Computed values

Calculations on platinum monosulfide (PtS) (space group P4_2/mmc) (-1% uniaxial strain along [100]) with revTPSS yield a volume of 18.5 Å³ per atom. In experiments on unstrained PtS (P42/mmc), the volume is 18.36 Å³/atom (diffraction). With DFT-HSE06, we obtain for AuInTe4 (space group C2/m) (+1.5% biaxial strain in the (001) plane) a density of states within about 0.2 eV of the Fermi level of 0.110 states/eV per atom, an energy relative to the unstrained cell of 2.813 meV/atom and a mean in-plane stress, positive in tension of 0.942 GPa. Calculations on Sc3GaInN5 (space group Imm2) with HSEsol+SOC yield a calculated smallest direct gap of 2.175 eV. Calculations on NbV2B6 (space group P6/mmm) with PET-OMAD-S (machine-learned potential) yield a volume of 8.2 Å³ per atom. With PET-OMAD-S (machine-learned potential), we obtain for K2AgRhH6 (space group P-3m1) (remark: without LO-TO splitting) a highest zone-center phonon frequency of 1836 cm⁻¹. With PET-MAD-S 1.6 (machine-learned potential), we obtain for BaAg2GeS2Te2 (space group C2) a formation energy of -0.77 eV per atom. With rev-vdW-DF2, we obtain for ZrS (space group P4/nmm) (-0.8% biaxial strain in the (110) plane) a volume of 17.6 Å³ per atom. As measured, unstrained ZrS (P4/nmm) has a volume of 19.88 Å³/atom (diffraction). With GW (G0W0 from r²SCAN), we obtain for BaSrZr2O6 (space group I-42m) a calculated band gap of 5.23 eV. With DFT-r2SCAN, we obtain for SrSiN2 (space group I-42d) a mean electron effective mass of 1.06 electron masses. With HISS, we obtain for Nb3Rh (space group Fm-3m) a density of states within about 0.2 eV of the Fermi level of 0.418 states/eV per atom and a mean Fermi velocity of 3.696 10⁵ m/s. With DFT-HSE06, we obtain for In3Al3As4Sb2 (space group Cm) a calculated band gap of 0.65 eV. With DFT-PBEsol, we obtain for ordered Ta0.8Nb0.2 (space group R-3m) an elastic constant C33 of 292.9 GPa, an elastic constant C44 of 65.18 GPa, a Poisson's ratio (Hill average) of 0.355, a longitudinal speed of sound in a polycrystal of 4.342 km/s, a transverse speed of sound in a polycrystal of 2.059 km/s and an elastic Debye temperature of 265.0 K. Calculations on Hf3Ti2In (space group Cmmm) (at 1.5 GPa) with DFT-HSE06 yield a calculated band gap of 0.00 eV. Calculations on Mn6FeCoNi4 (space group I4/mmm) with PET-OMat-S (machine-learned potential) yield a volume of 12.1 Å³ per atom. With MACE-MPA-0 (machine-learned potential), we obtain for Cd2HfSnO6 (space group R3) a transverse speed of sound in a polycrystal of 3.039 km/s and an elastic Debye temperature of 430.9 K. With DFT-HSE06, we obtain for Ba2ZrS2Se2 (space group I4/mmm) a calculated smallest direct gap of 1.207 eV. With DFT-r2SCAN, we obtain for ordered Mg0.4Zn0.6Te (space group R3m) a density of 4.792 g/cm³, a mean distance to the nearest neighbour of 2.685 Å, a lattice constant a of 4.407 Å, a lattice constant c of 54.56 Å and a mean distance from the Te site to its 4 nearest neighbours of 2.710 Å. With mBEEF, we obtain for CaAgMgSi2 (space group I-4m2) a formation energy of -0.34 eV per atom. Calculations on 2H-ScCuO2 (space group P6_3/mmc) (-1% uniaxial strain along [0001]) with DFT-HSE06 yield a calculated band gap of 3.66 eV. In the lab, unstrained ScCuO2 (phase not stated) shows an optical gap of 3.3 eV. Calculations on Rb3AuI2 (space group Immm) with WC yield a calculated smallest direct gap of 3.490 eV. With DFT-r2SCAN, we obtain for AlB2-type ScB2 (space group P6/mmm) (-1.6% biaxial strain in the (0001) plane) a volume of 9.8 Å³ per atom. In the lab, unstrained ScB2 (P6/mmm) shows a volume of 10.08 Å³/atom (diffraction). Calculations on Mg2Cd4S3Se3 (space group P3m1) (+2% biaxial strain in the (0001) plane, other dimensions held) with DFT (LDA) yield an energy relative to the unstrained cell of 8.016 meV/atom and a mean in-plane stress, positive in tension of 2.408 GPa. Calculations on ZnRuGa (space group Pmmm) with DFT (LDA) (remark: without LO-TO splitting) yield a highest zone-center phonon frequency of 315 cm⁻¹. Calculations on Ta2NiAl3 (space group P6_3/mmc) with HSEsol+SOC yield a volume of 14.3 Å³ per atom. With DFT-HSE06, we obtain for MgScNS (space group P4/mmm) a calculated band gap of 1.63 eV. Calculations on MnCoB (space group Ima2) with PBEsol+SOC yield a net magnetic moment of 0.96 μB per atom. With DFT-PBEsol, we obtain for NbMnIrNi (space group Pmmm) a bulk modulus of 226 GPa. Calculations on InB2N2P (space group P3m1) with vdW-DF3-opt2 yield a density of states within about 0.4 eV of the Fermi level of 0.219 states/eV per atom. Calculations on Rb4H3Cl (space group Pm-3m) with DFT-r2SCAN yield a bulk modulus of 14 GPa. Calculations on Rb2Ra2O3 (space group C2/m) with r²SCANh yield a calculated band gap of 1.50 eV. With PET-OMat-S (machine-learned potential), we obtain for Cs3KBeBi2 (space group R3m) a formation energy of -0.25 eV per atom. Calculations on Y2Ga (space group I4/mmm) with DFT-HSE06 yield a density of states within about 0.2 eV of the Fermi level of 0.654 states/eV per atom, a mean Fermi velocity of 3.871 10⁵ m/s, a shear modulus (Hill average) of 36.17 GPa, a Young's modulus (Hill average) of 89.14 GPa, an elastic constant C11 of 101.5 GPa and an elastic constant C12 of 18.84 GPa.